Computed values

[DFT (PBEsol)] AgAu2N in P4/mmm: cell length c = 4.331 Å, density ρ = 11.29 g/cc, mean nearest-neighbor separation = 2.111 Å, longest N–X distance (X = first-shell neighbor) = 2.166 Å
[DFT (PBE)] In3AgNi in P3m1, +1% biaxial strain in the (10-10) plane: cell length c = 5.601 Å, density ρ = 8.096 g/cc, mean nearest-neighbor separation = 2.754 Å, distance from nickel to the closest atom in its first coordination shell = 2.703 Å, longest Ni–X distance (X = first-shell neighbor) = 3.147 Å, (10-10) out-of-plane strain = -0.937 %
[r2SCAN meta-GGA] Ruddlesden-Popper TiSr2O4, +0.75% biaxial strain in the (100) plane: cell length c = 12.68 Å, density ρ = 4.957 g/cc, mean nearest-neighbor separation = 2.118 Å, distance from titanium to the closest atom in its first coordination shell = 1.936 Å, longest Ti–X distance (X = first-shell neighbor) = 1.995 Å, (100) out-of-plane strain = -0.421 %; vs observed: unstrained TiSr2O4 (I4/mmm): density 4.7 g/cm³; unstrained TiSr2O4 (K2NiF4 type, I4/mmm): a = 3.88, c = 12.6 Å (X-ray diffraction)
[DFT (PBE)] α-Zr in P63/mmc, -3% biaxial strain in the (10-10) plane: cell length c = 5.019 Å, density ρ = 6.706 g/cc, mean nearest-neighbor separation = 3.085 Å, distance from zirconium to the closest atom in its first coordination shell = 3.085 Å, longest Zr–X distance (X = first-shell neighbor) = 3.277 Å, (10-10) out-of-plane strain = 3.191 %; vs observed: unstrained Zr (hcp, P63/mmc): a = 3.22, c = 5.2 Å, density 6.57 g/cm³ (293 K)
[PBE+D3(BJ)] GeSiC2 in R3m (remark: doubtful): cell length c = 20.69 Å
[DFT (PBE)] Co8MoNb2Ti in P-4m2, +1% biaxial strain in the (100) plane: cell length c = 6.744 Å, density ρ = 8.824 g/cc, mean nearest-neighbor separation = 2.483 Å, distance from niobium to the closest atom in its first coordination shell = 2.733 Å, longest Nb–X distance (X = first-shell neighbor) = 2.951 Å, (100) out-of-plane strain = -0.751 %
[DFT (PBEsol)] MgSr4Li in I422, -1.5% biaxial strain in the (100) plane: cell length c = 6.831 Å, density ρ = 2.507 g/cc, mean nearest-neighbor separation = 3.554 Å, distance from strontium to the closest atom in its first coordination shell = 3.624 Å, longest Sr–X distance (X = first-shell neighbor) = 4.616 Å, (100) out-of-plane strain = 1.951 %
[DFT (PBEsol)] ilmenite-type NbLiO3, -1.2% biaxial strain in the (10-10) plane: cell length c = 13.99 Å, density ρ = 4.530 g/cc, mean nearest-neighbor separation = 1.926 Å, distance from niobium to the closest atom in its first coordination shell = 1.880 Å, longest Nb–X distance (X = first-shell neighbor) = 2.123 Å, (10-10) out-of-plane strain = 0.767 %; vs observed: unstrained NbLiO3 (R-3): a = 5.212, c = 14.356 Å (diffraction); unstrained NbLiO3 (R3c): density 4.63 g/cm³ (single crystal)